Computed values

trigonal Ti3WAl2C2 (P3m1) by MACE-MPA-0 (machine-learned potential) => C44 114.0 GPa, Poisson's ratio (Hill) 0.242, longitudinal wave velocity of the polycrystalline aggregate 7.143 km/s, isotropic aggregate VS 4.166 km/s, θD from elastic constants 576.3 K
monoclinic Sn3Si4C3 (Cm), neutral silicon vacancy (next to 3 Si), 30-atom cell, from the pure elements by PET-MAD-S 1.6 (machine-learned potential) => E_form 1.42 eV
orthorhombic TiIr2Al8 (Immm) by BEEF-vdW (remark: doubtful: the average over energy may be far from the value at the Fermi level itself, and can even change the other way) => electronic density of states near the Fermi level (within about 0.4 eV) 0.354 states/eV per atom
orthorhombic Ca3GeS4 (Pmm2), tellurium substitutional on sulfur (next to 2 Ca and 4 Ge), 1 in 16 by DFT (LDA) (remark: doubtful: it includes the strain energy of another functional's geometry) => ΔE_sub 1.12 eV
(100)-oriented monoclinic InCu3Au4Sn4 surface (C2/m), 19.9 Å film by rev-vdW-DF2 => WF 4.50 eV
rhombohedral FeCo3PtNi3 (R-3m), zinc substitutional on iron, 1 in 4 by DFT-PBEsol => ΔE_sub -0.33 eV
rhombohedral CsRb2Au3Sb2 (R-3m) by DFT-HSE06 => computed VBM–CBM gap 1.69 eV
In3AlN3As (P3m1), neutral As-on-In antisite (site 2 of 3), 32-atom cell by DFT-r2SCAN => electronic density of states near the Fermi level (within about 0.4 eV) 0.078 states/eV per atom
monoclinic Sr4Ni4Sn2SiGe5 (Cm) by DFT-r2SCAN => V/N 20.7 Å3/atom
monoclinic TlGeF2Br (P21/m), two-dimensional crystal, 3 layers by rVV10 => nearest-neighbor distance averaged over all atoms 2.247 Å, thickness excluding van der Waals radii 19.55 Å, avg. interlayer spacing 7.061 Å
orthorhombic Ba3Sr2Ca (Cmmm) by DFT-r2SCAN => electronic density of states near the Fermi level (within about 0.4 eV) 1.445 states/eV per atom
(0001)-oriented hexagonal Co4Ni3 surface (P63/m), 7.9 Å film by HSEsol (remark: doubtful: it includes the strain energy of another functional's geometry) => specific surface energy 1.88 J m-2
orthorhombic SrMg5Zn2 (Immm), neutral magnesium vacancy (10-fold site), 24-atom cell by DFT-r2SCAN => electronic density of states near the Fermi level (within about 0.4 eV) 0.472 states/eV per atom
orthorhombic Ta3WMo4Ru4Pt4 (Immm) by r²SCAN+SOC => electronic density of states near the Fermi level (within about 0.4 eV) 0.667 states/eV per atom
tetragonal Hf2PdNi9 (P4/mmm), neutral nickel vacancy (site 3 of 4), 48-atom cell by DFT-r2SCAN => mean outward NN displacement Δr around the defect -0.006 Å, maximum atomic displacement in the host lattice 0.086 Å
tetragonal NbRu5NiAl5 (I-4m2), neutral aluminum vacancy (site 2 of 3), 24-atom cell, from the pure elements by DFT-r2SCAN => E_form 4.16 eV
orthorhombic La3AlO (Cmcm), yttrium substitutional on lanthanum (15-fold site), 1 in 18 by DFT-PBEsol => ΔE_sub -0.27 eV
InGa2N2As (P3m1) by DFT-PBEsol => V/N 16.1 Å3/atom
rhombohedral Ta4Mo3 (R-3m), neutral tantalum-on-molybdenum antisite defect (next to 1 Mo and 7 Ta), 28-atom cell by DFT-r2SCAN => mean outward NN displacement Δr around the defect 0.036 Å, maximum atomic displacement in the host lattice 0.045 Å
Td-WTe2, two-dimensional crystal, 2 layers by rVV10 => WF 4.64 eV; vs expt.: WTe2 (Pmn21): work function 4.9 eV ((001) face, laser ARPES)
InGaP2 (Cm), (010) surface, 4.0 Å film by r²SCAN+SOC => electron affinity (EA) 3.58 eV
SrPtCu4 (P-6m2), Eu substituting for Sr, 1 in 6 by DFT-PBEsol => electronic density of states near the Fermi level (within about 0.4 eV) 0.513 states/eV per atom, spin polarization around the Fermi energy 42.93 %, total magnetization of the cell 6.905 μ_B, largest on-site spin moment 6.644 μ_B
trigonal Zr6MnSi2 (P31m), neutral manganese self-interstitial, 27-atom cell by r²SCAN+rVV10 => electronic density of states near the Fermi level (within about 0.4 eV) 0.842 states/eV per atom
moncheite (PtTe2), niobium substitutional on platinum, 11.1% Nb by DFT-PBEsol (remark: doubtful: it relaxed to a cell whose proportions differ from the given one's by over 8%) => electronic density of states near the Fermi level (within about 0.4 eV) 0.450 states/eV per atom
CaScSn6 (P4/mmm), Nb substituting for Sc, 1 in 4 by DFT-PBEsol => a-axis lattice constant 4.634 Å, unit-cell parameter c 9.116 Å, doped-site bond distance d_avg, averaged over the 12 nearest neighbours 3.173 Å, per-atom volume change ΔV/V0 -0.648 %
(010)-oriented orthorhombic CsI2Br surface (Pnma), 13.1 Å film by HISS+SOC => electron affinity (EA) 3.43 eV
InAlP2 (Cm), neutral F interstitial, 36-atom cell, from the pure elements by vdW-DF3-opt2 (remark: doubtful: it includes the strain energy of another functional's geometry) => E_form -2.28 eV
K2VBr6 (Fm-3m), (111) surface, 17.6 Å film by DFT (LDA) (remark: doubtful: it includes the strain energy of another functional's geometry) => specific surface energy 0.13 J m-2
orthorhombic Ti5TaAl6 (Cmmm) by DFT-PBEsol => electronic density of states near the Fermi level (within about 0.4 eV) 0.791 states/eV per atom
orthorhombic Ta2Ni2GeSi (Pmc21) by SevenNet-0 (machine-learned potential) => G_VRH 46.13 GPa, VRH-averaged elastic modulus E 128.1 GPa, Poisson's ratio (Hill) 0.389, longitudinal wave velocity of the polycrystalline aggregate 4.692 km/s, isotropic aggregate VS 2.002 km/s, θD from elastic constants 279.9 K
Sc2NbSi2 (P4/mbm), W substituting for Nb, 1 in 6 by DFT-PBEsol => ΔE_sub 0.46 eV
BaRh2In (R-3m), (11-20) surface, 9.2 Å film by DFT-HSE06 => computed VBM–CBM gap 0.00 eV